{"formula": "monoclinic In5Se6", "sg": "C2/m", "case": "cadmium atom occupying an indium lattice site (CdIn) (site 2 of 3), site fraction 1/15", "xc": "r²SCAN+D3(BJ)-ATM", "substitution energy E_sub [eV]": -0.17}
{"formula": "orthorhombic InAlS2", "sg": "Pnma", "case": "neutral aluminum-on-indium antisite (AlIn), 32 atoms/cell", "xc": "rVV10", "calculated widest gap in the density of states around E_F [eV]": 0.922, "calculated highest occupied to lowest unoccupied eigenvalue gap [eV]": 0.922}
{"formula": "orthorhombic Ti2WCo3Ge3", "sg": "Amm2", "xc": "PBEsol", "bulk modulus B_0 [GPa]": 209}
{"formula": "orthorhombic HfSn2SiO8", "sg": "Immm", "xc": "r2SCAN", "calculated bandgap energy [eV]": 2.87}
{"formula": "tetragonal Co10MoWSi8", "sg": "I4/mmm", "xc": "MACE-MPA-0 (machine-learned potential)", "bulk modulus B_0 [GPa]": 257}
{"formula": "(110) tetragonal Rb2HgO2 surface", "sg": "I4/mmm", "case": "11.6 Å thick layer", "xc": "PBEsol", "electron affinity [eV]": 1.71}
{"formula": "Ba2TiMnSe6", "sg": "P-3m1", "xc": "TM", "DOS near E_F (about ±0.4 eV) [states/eV per atom]": 0.367, "spin polarization P close to the Fermi level [%]": 0.34, "maximum local spin moment [μB]": 2.727}
{"formula": "(010) monoclinic Ca3Zn2Si4 surface", "sg": "C2/m", "case": "6.1 Å thick layer", "xc": "r²SCAN+rVV10", "remark": "doubtful: the cell's symmetry or starting geometry may have kept it from a lower structure", "surface energy [J/m²]": 1.24}
{"formula": "monoclinic InAl4BP6", "sg": "Cm", "xc": "r²SCAN-L", "calculated bandgap energy [eV]": 0.95}
{"formula": "monoclinic Ca6Si2SO", "sg": "C2/m", "xc": "HSEsol", "direction-averaged hole mass m_h (harmonic mean) [m0]": 0.241}
{"formula": "tetragonal PrRu2P2", "sg": "I4/mmm", "case": "yttrium atom occupying a praseodymium lattice site (YPr), site fraction 1/5", "xc": "r²SCAN+SOC", "DOS near E_F (about ±0.4 eV) [states/eV per atom]": 0.569, "total magnetization of the cell [μB]": 8.956, "maximum local spin moment [μB]": 1.966, "magnitude of the largest atomic orbital magnetic moment [μB]": 0.447}
{"formula": "orthorhombic cesium permanganate", "sg": "Pnma", "experimental value": "a = 10.063, b = 5.801, c = 7.944 Å (diffraction, on the paper's own axes), density = 3.579 g/cm³ (orthorhombic)", "xc": "HSE06", "cell parameter a [Å]": 10.12, "unit cell dimension b [Å]": 5.965, "c-axis length [Å]": 8.107, "density [g/cm³]": 3.418, "mean distance to the closest neighbouring atom [Å]": 1.846, "smallest interatomic separation [Å]": 1.577}
{"formula": "B1 niobium carbide", "case": "aluminum atom occupying a niobium lattice site (AlNb), site fraction 1/27", "xc": "r2SCAN", "cell parameter a [Å]": 4.474, "mean dopant–neighbour distance over the 6 closest atoms [Å]": 2.187, "atomic volume change ΔΩ/Ω_0 [%]": -0.511}
{"formula": "trigonal YPt2B", "sg": "P3_212", "case": "nickel atom occupying a platinum lattice site (NiPt), site fraction 1/18", "xc": "SOGGA11", "substitution energy E_sub [eV]": 0.95}
{"formula": "(100) tetragonal Ta7Mo surface", "sg": "I4/mmm", "case": "11.5 Å thick layer", "xc": "LDA", "remark": "doubtful: it includes the strain energy of another functional's geometry", "surface energy [J/m²]": 2.92}
{"formula": "(100) orthorhombic In4GaAs2Sb3 surface", "sg": "Imm2", "case": "4.4 Å thick layer", "xc": "LDA", "IP [eV]": 4.98}